InVNAs (space group R3m, no. 160) by LDA (remark: doubtful) → average volume per atom 16.3 Å³ per atom
wulfenite (lead molybdenum oxide) (space group I4₁/a, no. 88) by PET-OMAD-S (machine-learned potential) → average volume per atom 14.7 Å³ per atom [experimental value: volume 14.88 Å³/atom (diffraction)]